Computed values

When orthorhombic Ba2SrTi3O9 in Cmmm, No. 65 (20 GPa) is calculated with DFT (PBEsol), the volume is 11.3 Å³ per atom. We ran PET-OMAD-S (machine-learned potential) on YInGa2O6 in P-3m1 (+3% biaxial strain in the (0001) plane, other dimensions held) and found that its strain-induced change in total energy is 23.68 meV/atom and its average of the two in-plane principal stresses (tension taken as positive) is 9.888 GPa. When tetragonal PbSnO2 in P4mm, No. 99 (uniaxial strain ε = +2% along [001]) is calculated with GLLB-SC, the orientationally averaged effective hole mass (harmonic average) is 1.788 mₑ. We ran DFT-LDA on tetragonal PbHgS2 in P-4m2, No. 115 (remark: doubtful) and found that its orientationally averaged effective hole mass (harmonic average) is 0.622 mₑ. When hexagonal WMoSe2Te2 in P-6m2, No. 187 is calculated with LDA (VWN), the orientationally averaged effective hole mass (harmonic average) is 0.627 mₑ. We ran SevenNet-l3i5 (machine-learned potential) on cubic calcium selenate in F-43m, No. 216 (remark: without LO-TO splitting) and found that its ω_max(Γ) is 865 cm⁻¹. We ran DFT (PBEsol) on HfGeTi2O8 in P2 (on the lattice of HfZrTi2O8) (remark: without LO-TO splitting) and found that its ω_max(Γ) is 750 cm⁻¹. We ran SevenNet-l3i5 (machine-learned potential) on zinc-blende gallium monoarsenide in F-43m, No. 216 (remark: without LO-TO splitting) and found that its ω_max(Γ) is 213 cm⁻¹. When it is measured, the highest zone-centre phonon is 269.1 cm⁻¹ (polycrystal, 295 K, micro-Raman). When rhombohedral BaHfN2 in R3m, No. 160 (lattice fixed to that of BaHfO2) is calculated with DFT (PBEsol), the nearest-neighbor distance averaged over all atoms is 2.135 Å and the average N-site bond length (first coordination sphere) is 2.117 Å. When Nb4TaN5 in C2/m is calculated with DFT (PBE), the density of states N(E) averaged over approximately EF ± 0.2 eV is 0.391 states/eV per atom. When Re2CoGa in Fm-3m is calculated with MACE-MPA-0 (machine-learned potential), the enthalpy of formation is 0.30 eV per atom. We ran DFT-LDA on corundum V2O3 in R-3c (+3% shear strain between [0001] and [1-100]) and found that its magnetic moment is 0.42 Bohr magnetons per atom. When monoclinic ordered AlP0.75As0.25 in Pm, No. 6 is calculated with DFT (PBEsol), the calculated Eg is 1.62 eV. We ran r2SCAN meta-GGA on ZrHf3Si4 in Pc and found that its density of states N(E) averaged over approximately EF ± 0.4 eV is 0.255 states/eV per atom and its energy measured from that of the Cmc21 ordering with an unlike-pair fraction of 40% is -0.105 meV/atom. When tetragonal Na2SrGeS4 in I-42m, No. 121 (uniaxial strain ε = +3% along [001]) is calculated with r2SCAN meta-GGA, the volume is 24.3 Å³ per atom. Measurements on unstrained Na2SrGeS4 (R3c) find a volume of 23.15 Å³/atom (296 K, diffraction). We ran r2SCAN meta-GGA on triclinic LiBiV4O12 in P-1, No. 2 (2.5 GPa) and found that its longest Li–neighbour distance in the first coordination sphere is 2.214 Å and its volume change is -2.803 %. We ran DFT-LDA on monoclinic BiSbTe3 in Cm, No. 8 (1 GPa) (remark: doubtful) and found that its density of states N(E) averaged over approximately EF ± 0.2 eV is 0.070 states/eV per atom. We ran HSE06@PBE on M'-yttrium orthotantalate in P2/c, No. 13 (+1.2% (010) biaxial strain) and found that its calculated direct band gap is 6.340 eV. Measurements on unstrained YTaO4 (C2/c) find an optical gap of 5.0 eV (single crystal, absorption edge from Tauc plots of polarized transmittance). When an atomically thin sheet of zirconium(IV) selenide (lattice fixed to that of TiSe2) is calculated with DFT (PBEsol), the density of states N(E) averaged over approximately EF ± 0.2 eV is 0.288 states/eV per atom. We ran AM05 on WMoN in R3m and found that its volume is 11.8 Å³ per atom. When Rb2MnF6 in Fm-3m (-1.6% biaxial strain in the (111) plane) is calculated with PET-OMat-S+D3(BJ) (machine-learned potential), the volume is 17.2 Å³ per atom. In the lab, unstrained Rb2MnF6 (Fm-3m) shows a volume of 16.64 Å³/atom (diffraction). When wurtzite aluminium antimonide (+0.8% (0001) biaxial strain) is calculated with CHGNet 0.3.0 (machine-learned potential), the strain-induced change in total energy is 0.955 meV/atom and the average of the two in-plane principal stresses (tension taken as positive) is 0.532 GPa. When rhombohedral Ni2ZrTiO6 in R3, No. 146 is calculated with rigid-ion Morse (force field), the volume is 11.0 Å³ per atom. We ran DFT (PBE) on monoclinic silver orthovanadate and found that its volume is 15.0 Å³ per atom. In experiments on it, the volume is 14.58 Å³/atom (100 K, diffraction).